First-principles data

1. gallium(II) sulfide (space group #166): PBE+D3(BJ) V/N 21.5 Å³ per atom; vs measured: GaS (P63/mmc): volume = 21.57 Å³/atom (diffraction)
2. ZrNb4C2N3 (space group R-3m): PET-MAD-S 1.6 (machine-learned potential) C44 155.7 GPa
3. MgCd2Zn3O6 (space group #8), +3.6% biaxial strain in the (100) plane: r²SCAN hole eff. mass (directional harmonic avg.) 0.608 m_e, E_strained − E_unstrained 14.78 meV/atom, average in-plane stress (σxx + σyy)/2 (tensile > 0) 5.049 GPa
4. cubic cesium lead chloride (space group #221), at 2 GPa: HSE06@PBE calculated bandgap 2.39 eV
5. Mo2Co (space group #225): DFT-LDA near-Fermi-level density of states (DOS, window half-width ≈ 0.2 eV) 1.256 states/eV per atom, Fermi-surface average of vF 3.446 10⁵ m/s
6. InAlO3 (space group #8), +1.6% biaxial strain in the (010) plane: GGA-PBEsol E_strained − E_unstrained 5.390 meV/atom, average in-plane stress (σxx + σyy)/2 (tensile > 0) 5.078 GPa
7. Cs2NaLaCl6 (space group P4/mmm), at 6 GPa: HSE06@PBE calculated Eg (direct) 5.310 eV
8. B4PN3 (space group #215): AM05 hole eff. mass (directional harmonic avg.) 0.409 m_e
9. zirconium germanate (space group #115): GGA-PBEsol average electron effective mass 0.24 m_e
10. Cr2PtSe2Te4 (space group #156): rev-vdW-DF2 V/N 23.8 Å³ per atom
11. zirconium silicon telluride (space group #129): GGA-PBEsol E_form -0.88 eV atom⁻¹
12. KNbO3 (space group Pm-3m), +1.2% uniaxial strain along [111]: PET-MAD-S 1.6 (machine-learned potential) lowest zone-center optical phonon frequency (negative if imaginary) -218.7 cm-1
13. rock-salt InN (space group Fm-3m): GGA-PBEsol lattice parameter a 4.640 angstrom, crystallographic density Dx 8.563 g cm⁻³, ⟨dNN⟩ 2.320 angstrom, shortest N–neighbor distance in the first coordination shell 2.320 angstrom, distance from nitrogen to the furthest atom in its first coordination sphere 2.320 angstrom; vs measured: InN (P63mc): density = 6.8 g/cm³ (298 K)
14. ordered PbZr0.5Ti0.5O3 (space group #44): r²SCAN lattice parameter a 5.754 angstrom, unit cell dimension b 8.062 angstrom, cell length c 5.835 angstrom, crystallographic density Dx 7.969 g cm⁻³
15. RbLaPb2O6 (space group P4/mmm): GGA-PBE (remark: doubtful) near-Fermi-level density of states (DOS, window half-width ≈ 0.2 eV) 0.066 states/eV per atom
16. LiAgN2O4 (space group #8): PBE+D3(BJ) (remark: doubtful) average electron effective mass 3.70 m_e